[r2SCAN+rVV10] Ba4Rh [Cmmm]: average QTAIM atomic volume of Ba = 51.2 Å^3, average QTAIM atomic volume of Rh = 42.1 Å^3
[r2SCAN+rVV10] Na3AlTe3 [P21/c]: ratio of bulk to shear moduli (K/G) = 2.33, longitudinal wave speed cL = 2.86 km/s, transverse elastic wave velocity vt = 1.50 km/s, average acoustic velocity = 1.67 km/s, Debye temperature = 159 K, minimum lattice thermal conductivity κ_min = 0.33 W m-1 K-1
[r2SCAN shifted to the HSE06 gap] CaAsO2I [P2_1/m]: refractive index at 589 nm at 52° to the c axis = 2.07, refractive index for 589 nm light polarised at an angle of 38° to the a-axis = 2.14, refractive index along the b axis at 589 nm = 2.19
[r2SCAN] NbFe6Ge6 [P6/mmm]: cell volume per atom = 13.6 Å3/atom; vs lab value: volume = 13.40 Å³/atom (diffraction)